Computed values

With DD-RSH-CAM, we obtain for the point defect Vac_Cd⁰ (site 2 of 2) in MgCd2Zn3O6 [Pm, no. 6] (24 atoms/cell) (remark: doubtful) a calculated widest gap near the Fermi level of 2.048 eV and a calculated gap between filled and empty levels of 2.048 eV.
With PBEsol, we obtain for the point defect Te_i⁰ in Pb7S3Se3Te [P1, no. 1] (28 atoms/cell) a calculated widest gap near the Fermi level of 0.288 eV and a calculated gap between filled and empty levels of 0.288 eV.
Calculations on the point defect Hf_Sn in MgCu2SnTe4 [I-42m, no. 121] (substitution level 1/4) with PBEsol yield a calculated widest gap near the Fermi level of 0.318 eV and a calculated gap between filled and empty levels of 0.318 eV.
With HSE06, we obtain for scandium oxyfluoride [Fddd, no. 70] a calculated widest gap near the Fermi level of 6.651 eV and a calculated gap between filled and empty levels of 6.651 eV.
With HISS, we obtain for Ti substituting for Al in delafossite CuAlO2 [R-3m] (1 in 16) (remark: doubtful) a calculated widest gap near the Fermi level of 3.698 eV.
Calculations on ordered PbS0.9Se0.1 [C2/m, no. 12] with HSE06 yield a calculated widest gap near the Fermi level of 0.842 eV and a calculated gap between filled and empty levels of 0.842 eV.
Calculations on the point defect Ga_Al (6-fold site) in sillimanite (Al2SiO5) (substitution level 1/8) with PBEsol yield a calculated widest gap near the Fermi level of 4.715 eV and a calculated gap between filled and empty levels of 4.715 eV. As measured, undoped Al2SiO5 (Pnma) has a band gap of 9.1 eV (single crystal, XPS valence edge plus core-level electron energy loss onset).
Calculations on the point defect Au_Mg in Mg6SiO8 [Fm-3m, no. 225] (substitution level 1/12) with LDA (remark: doubtful) yield a calculated widest gap near the Fermi level of 1.330 eV.
Calculations on As substituting for Bi in MgBi2O6 [P42/mnm] (25% As) with HISS+SOC (remark: doubtful) yield a calculated widest gap near the Fermi level of 2.384 eV. As measured, undoped MgBi2O6 (P42/mnm) has an optical gap of 1.8 eV (diffuse reflectance).
Calculations on Cs2Sr2AsSb [P4mm, no. 99] with HSE06 yield a calculated widest gap near the Fermi level of 1.801 eV and a calculated gap between filled and empty levels of 1.801 eV.
With HSE06, we obtain for the point defect Cu_Ag in AgCNS [Pnnm, no. 58] (substitution level 1/8) a calculated widest gap near the Fermi level of 3.313 eV and a calculated gap between filled and empty levels of 3.313 eV. As measured, AgCNS (C2/c) has a band gap of 3.4 eV (powder, nanostructure, diffuse reflectance).
Calculations on the point defect Te_Mg (4-fold site) in Mg2Mo3O8 [P63mc, no. 186] (substitution level 1/4) with AM05 (remark: doubtful: this method may have relaxed the cell to another structure than the given one) yield a calculated widest gap near the Fermi level of 0.508 eV and a calculated gap between filled and empty levels of 0.000 eV.
Calculations on Na2YAgI6 [R3, no. 146] with HSE06 yield a calculated widest gap near the Fermi level of 4.124 eV and a calculated gap between filled and empty levels of 4.124 eV.
With LC-ωPBE, we obtain for the point defect Cu_Mg (next to 2 S and 2 Te) in Mg3Zn3S2Te4 [P1, no. 1] (substitution level 1/9) (remark: doubtful) a calculated widest gap near the Fermi level of 5.023 eV and a calculated gap between filled and empty levels of 5.023 eV.
Calculations on the point defect Li_i⁰ in M-carbon (C) (32 atoms/cell) with AM05 (remark: doubtful: the moment doesn't fit the electron count, so bands are partly filled on this k-mesh) yield a calculated widest gap near the Fermi level of 1.753 eV and a calculated gap between filled and empty levels of 0.000 eV. Measurements on undoped C (diamond, Fd-3m) find a band gap of 5.5 eV.
Calculations on the point defect Vac_O⁰ (site 4 of 4) in MgCrP2O7 [C2, no. 5] (33 atoms/cell) with r²SCAN+rVV10 yield a calculated widest gap near the Fermi level of 1.345 eV and a calculated gap between filled and empty levels of 1.345 eV.
Calculations on In2GaP2As [Cm, no. 8] with HSE06 yield a calculated widest gap near the Fermi level of 1.204 eV and a calculated gap between filled and empty levels of 1.204 eV.
With optB86b-vdW, we obtain for trirutile magnesium tantalate a calculated widest gap near the Fermi level of 2.946 eV and a calculated gap between filled and empty levels of 2.946 eV. Measurements on it find a band gap of 4.28 eV (absorption edge in optical transmission).
Calculations on S substituting for Te (next to 3 As) in Sn2As2Te5 [P-3m1] (1 in 20) with HSE06 yield a calculated widest gap near the Fermi level of 0.442 eV and a calculated gap between filled and empty levels of 0.442 eV.
With GW (G0W0 from r²SCAN), we obtain for GaAl5As5Sb [Pm, no. 6] a calculated widest gap near the Fermi level of 1.478 eV and a calculated gap between filled and empty levels of 1.478 eV.
With PBEsol+D3, we obtain for Al substituting for Cd (site 2 of 3) in MgCd3Te4 [Cm] (1 in 12) a calculated widest gap near the Fermi level of 0.963 eV and a calculated gap between filled and empty levels of 0.000 eV.
With HSE06, we obtain for TlSnBr3 [R3c, no. 161] a calculated widest gap near the Fermi level of 1.930 eV and a calculated gap between filled and empty levels of 1.930 eV.
With PBEsol, we obtain for La2NiPtO6 [C2/m, no. 12] (remark: not the ground state) a calculated widest gap near the Fermi level of 0.457 eV and a calculated gap between filled and empty levels of 0.457 eV.
With HSE06, we obtain for the point defect Te_S in Li2PbSnS2Se2 [C2, no. 5] (substitution level 1/8) a calculated widest gap near the Fermi level of 2.339 eV and a calculated gap between filled and empty levels of 2.339 eV.